First-principles data

Na3As (P63/mmc) | PET-OMat-S (machine-learned potential) | arithmetic mean of the Voigt and Reuss shear moduli: 12.40 GPa | VRH Young's modulus: 31.05 GPa | C11: 41.92 GPa | C12: 16.11 GPa | C13: 5.64 GPa | C33: 48.94 GPa
tetragonal trisodium vanadate (I-42m) | PBEsol | unit-cell edge length a: 4.999 Å | length of lattice vector c: 9.506 Å | volumetric mass density: 2.571 g cm⁻³ | average distance from each atom to its closest neighbor: 1.938 Å | shortest V–neighbor distance in the first coordination shell: 1.722 Å | distance from vanadium to the furthest atom in its first coordination sphere: 1.722 Å; vs measured: Na3VO4 (cubic): density 2.722 g/cm³
Ge8SSe3Te4 (C2/m) | HSE06@PBE | computed band-gap energy: 0.39 eV
L11 PtCu | PBEsol | atomic volume: 13.5 A^3/atom
cubic Na3CaLuSe4 (P-43m) | SevenNet-l3i5 (machine-learned potential) | atomic volume: 30.7 A^3/atom
rhombohedral ReAg2Cl6 (R-3), (0001) in-plane biaxial strain of -1.6% | rev-vdW-DF2 | net magnetization: 0.33 μ_B/atom
cubic cesium lead tribromide, (001) in-plane biaxial strain of -0.75% | PBE | atomic volume: 42.8 A^3/atom; vs measured: unstrained CsPbBr3 (Pm-3m): volume 40.45 Å³/atom (diffraction)
tetragonal Cd4SnS3Te2 (I4mm) | PET-OMat-S (machine-learned potential) (remark: without LO-TO splitting) | highest Γ-point phonon frequency: 283 cm⁻¹
VNbO4 (Cmmm), +3% biaxial strain in the (010) plane | PBEsol | unit-cell edge length a: 6.768 Å | lattice constant b: 6.573 Å | length of lattice vector c: 3.040 Å | volumetric mass density: 5.105 g cm⁻³ | average distance from each atom to its closest neighbor: 1.997 Å | shortest V–neighbor distance in the first coordination shell: 1.974 Å
hcp palladium (P6_3/mmc) | RPBE | density of states N(E) averaged over approximately E_F ± 0.2 eV: 2.467 states/eV per atom | ⟨v_F⟩: 2.279 10⁵ m/s
tetragonal Ba2HfZrO6 (P4/mmm), pressurized to 4.5 GPa | LDA (remark: doubtful) | m_h* (harmonic average over directions): 1.149 m_0
Zr2TiSiO8 (Cmmm), -2% uniaxial strain along [100] | PBE (remark: doubtful) | average electron effective mass: 1.72 m_0